Formula  Symmetry  System  Method  Total magnetic moment per atom [Bohr magnetons per atom]  experiment
RuVS4  P2_1/c, monoclinic  at 5 GPa  HSEsol  0.50  -
sodium chromite  C2/m, monoclinic  -  AM05+U  0.00  -
Ni3Pt2Fe3  Pmmm, orthorhombic  +3% shear strain between [100] and [010]  r2SCAN  1.55  -
MnCl2  C2/m  -1% uniaxial strain along [100]  rev-vdW-DF2  0.00  -
NdNaS2  R-3m, rhombohedral  -  revPBE  0.75  -
WVO5  Pmm2, orthorhombic  +1.5% biaxial strain in the (001) plane  PBE  0.09  -
PdNi3  Fm-3m  at 12 GPa  PBE  0.49  Ni0.75Pd0.25 (alloy, Fm-3m) at ambient pressure: saturation moment per atom = 0.59 μB
NbMoV2O8  Pmmm  -  PBEsol  0.31  -
Co2RhRu  P3m1, trigonal  -  PBEsol  0.75  -
Cr6LuSi6  P6/mmm, hexagonal  -  PBE  0.00  -
G-phase Co16Ta6Ge7  -  -  PBE  0.00  -
HfVTiO6  P3m1  at 5 GPa  PBEsol+U  0.11  -
Ni6PtFe  Pmm2, orthorhombic  +1.5% biaxial strain in the (001) plane, other dimensions held  PBEsol  0.87  -
AgEuAs  P6_3/mmc, hexagonal  -  HSE06  2.33  saturation moment per atom = 2.25 μB (single crystal, in a saturating field, along c, 2 K, dc magnetization at 9 T)
chromium nitride  I4/mmm, tetragonal  -1.6% uniaxial strain along [110]  PBE  0.00  -
Mn4BaO6  P-4m2, tetragonal  -  r2SCAN  0.06  -
TaTi2KO6  P4mm, tetragonal  on the lattice of KSc2TaO6  PBE  0.15  -
IrMo3O8  R-3, rhombohedral  -1.6% biaxial strain in the (0001) plane  r2SCAN  0.42  -
cubic LaFeO3  Pm-3m  -  PBEsol  0.59  LaFeO3 (orthorhombic perovskite, Pnma): saturation moment per atom = 0.0088 μB (single crystal, in a saturating field, weak ferromagnetic moment of canted antiferromagnet, bulk)
PtVSe2Te2  P3m1, trigonal  on the lattice of TaPtSe2Te2  LDA  0.20  -
Zr2Fe3Ga  P63/mmc  -  PBE  0.59  -
CuCo  P3m1, trigonal  +1.5% biaxial strain in the (0001) plane, other dimensions held  optB88-vdW  0.78  -
Sn6Mn6Mg  P6/mmm, hexagonal  -  r2SCAN  1.26  -
ReTiSe4  P-6m2, hexagonal  -  r2SCAN+rVV10  0.14  -
lithium nickel borate  Cc, monoclinic  -  PBE+U  0.33  -
WNi3O6  R3, rhombohedral  -  PBE+U  0.20  -
LiCrPBr  P3m1  +4.5% biaxial strain in the (0001) plane, other dimensions held  PBE  0.75  -
Ni5Gd  P6/mmm, hexagonal  -3% uniaxial strain along [11-20]  PBEsol  1.36  unstrained Ni5Gd (P6/mmm): saturation moment per atom = 1.033 μB
MoWCo2O8  P2, monoclinic  -1.2% uniaxial strain along [100]  PBEsol+U  0.50  -
ReSnS4  P3m1, trigonal  -  LDA  0.09  -
Co3Rh4LaO12  Im-3, cubic  -  r2SCAN  0.10  -
Mn2TaB6  P6/mmm, hexagonal  on the lattice of TaMo2B6  revTPSS  0.57  -